Computed values

We ran HSE06 on Y2Ru2Zn (space group Immm, no. 71) (+1.2% shear, axes [010] and [100]) (remark: without LO-TO splitting) and found that its maximum zone-center phonon frequency (no LO-TO splitting) is 209 cm⁻¹.

When Zr2WN3 (space group C2/m, no. 12) is calculated with LDA, the mean density of states in a window of roughly ±0.4 eV centred on EF is 0.387 states/eV per atom.

When YNbO4 (space group P2/c, no. 13) is calculated with r²SCAN+D3(BJ), the directional harmonic mean hole mass ⟨1/mh*⟩⁻¹ is 1.778 mₑ and the highest Γ-point phonon frequency of the simulation cell is 808.9 cm⁻¹.

When CsLiZnS2 (space group I-4m2) is calculated with PBE0, the V/N is 23.3 A^3/atom.

We ran HSE06 on CaAu5 (space group F-43m, no. 216) and found that its mean density of states in a window of roughly ±0.4 eV centred on EF is 0.291 states/eV per atom.

We ran r²SCAN+D3(BJ) on TlIn3H4Te4 (space group P1, no. 1) (remark: without LO-TO splitting) and found that its maximum zone-center phonon frequency (no LO-TO splitting) is 4342 cm⁻¹.

Experimentally, CuCNS (rhombohedral beta-CuCNS, R3m) has a smallest direct gap of 3.84 eV (film, UV-vis absorption). When 3R β-CuCNS (ε_[11-20] = +2%, uniaxial) is calculated with PBEsol0, the calculated minimum direct energy gap is 4.313 eV.

When MoW3O12 (space group Pm, no. 6) (under biaxial strain of +1.6% in the (001) plane, other dimensions fixed) is calculated with HSE06 (remark: doubtful: two programs disagree under PBEsol), the shortest W–neighbor distance in the first coordination shell is 1.737 Å and the longest W bond length in the first coordination shell is 2.254 Å.

When Nb6C3N2 (space group C2/m, no. 12) is calculated with PET-OMAD-S (machine-learned potential), the E_form is -0.92 eV/atom.

When Bi2Sb4O8S (space group P-1, no. 2) is calculated with HSE06 (remark: without LO-TO splitting), the maximum zone-center phonon frequency (no LO-TO splitting) is 748 cm⁻¹.

When CdTl4P4S (space group R3m, no. 160) (under 1.5 GPa pressure) is calculated with SevenNet-l3i5 (machine-learned potential), the lowest optical-branch frequency at the BZ center (negative for an imaginary mode) is 25.28 cm⁻¹.

We ran CHGNet 0.3.0 (machine-learned potential) on Bi5SbWO12 (space group P1, no. 1) (under biaxial strain of +4.5% in the (010) plane, other dimensions fixed) and found that its E_strain is 21.51 meV per atom and its half-trace of the in-plane stress tensor (compression negative) is 3.379 GPa.

We ran PET-OMat-S+D3(BJ) (machine-learned potential) on Sc5InGaN7 (space group R3m, no. 160) and found that its G_Hill is 114.7 GPa, its aggregate Young's modulus Y (VRH) is 289.2 GPa, its single-crystal elastic constant C11 is 388.6 GPa, its single-crystal elastic constant C12 is 123.7 GPa, its single-crystal elastic constant C13 is 100.4 GPa and its single-crystal elastic constant C33 is 386.6 GPa.

We ran PBEsol+D3(BJ) on BaAlGaTe4 (space group P-42m) and found that its E_form is -0.81 eV/atom.

Measurements on Y2MoO6 (C2/c) find a volume of 12.70 Å³/atom (diffraction). We ran r²SCAN on Y2MoO6 (space group I-42m) and found that its V/N is 14.2 A^3/atom.

When Ba2Ag3In (space group Cm, no. 8) is calculated with PET-OMat-S (machine-learned potential), the lowest optical-branch frequency at the BZ center (negative for an imaginary mode) is 43.38 cm⁻¹.

We ran GGA-PBEsol on NaLi3TiS4 (space group P-43m) (remark: without LO-TO splitting) and found that its maximum zone-center phonon frequency (no LO-TO splitting) is 498 cm⁻¹.

When Ca2MoInN (space group P4/mmm) is calculated with PBEsol+SOC, the calculated E_gap is 0.00 eV.

When MgTe (space group R3m, no. 160) (under 0.5 GPa pressure) is calculated with r²SCAN, the volumetric change is -1.372 %.

When Y2Zn6Sn (space group P-3m1) is calculated with HISS, the mean density of states in a window of roughly ±0.2 eV centred on EF is 0.493 states/eV per atom.

We ran SOGGA on NaCl-type ScS (-2.25% strain along the [001] axis, no transverse cell relaxation) and found that its lowest optical-branch frequency at the BZ center (negative for an imaginary mode) is 330.6 cm⁻¹.

When MgLi2SiSe4 (space group I-42m, no. 121) is calculated with HISS+SOC (remark: doubtful), the directional harmonic mean hole mass ⟨1/mh*⟩⁻¹ is 1.103 mₑ.

We ran r²SCAN+D4 on antiperovskite La3InO (ε_[110] = +1.5%, uniaxial) and found that its V/N is 26.3 A^3/atom.

We ran OFR2 on Ta2VSiC4 (space group P3m1, no. 156) (in the Ta2NbSiC4 lattice) and found that its mean density of states in a window of roughly ±0.2 eV centred on EF is 0.557 states/eV per atom.

When W2IrPt (space group Cmmm, no. 65) is calculated with HSE06 (remark: doubtful: it includes the strain energy of another functional's geometry), the E_form is -0.27 eV/atom.

We ran LDA on SeTe2 (space group P1, no. 1) (-0.5% isotropic strain within the (001) plane) and found that its lowest optical-branch frequency at the BZ center (negative for an imaginary mode) is 52.73 cm⁻¹.

We ran r²SCAN on AgHg2InSeS3 (space group Cm, no. 8) and found that its highest Γ-point phonon frequency of the simulation cell is 300.9 cm⁻¹ and its energy relative to the composition-weighted average of AgHg2InS4 and AgHg2InSe4 in their I-42m forms is 1.834 meV per atom.

When CaOBr (space group C2/m, no. 12) is calculated with LDA, the V/N is 20.1 A^3/atom.

We ran GGA-PBEsol on Mg2CdBN3 (space group P63/mmc, no. 194) and found that its E_form is -0.56 eV/atom.

We ran HISS on K2CuF2Br2 (space group C2/m, no. 12) (remark: doubtful) and found that its directional harmonic mean hole mass ⟨1/mh*⟩⁻¹ is 1.172 mₑ.

When NbTaW2Si2 (space group Fmm2, no. 42) (in the HfTaW2Si2 lattice) is calculated with HSE06, the lowest optical-branch frequency at the BZ center (negative for an imaginary mode) is 73.51 cm⁻¹.

Measurements on Mg2Ge (Fm-3m) find a Debye temperature of 492 K (single crystal, from elastic constants). We ran GGA-PBEsol on antifluorite Mg2Ge and found that its longitudinal sound speed in the polycrystalline material is 5.940 km/s, its isotropic aggregate VS is 3.696 km/s and its θD from elastic constants is 436.7 K.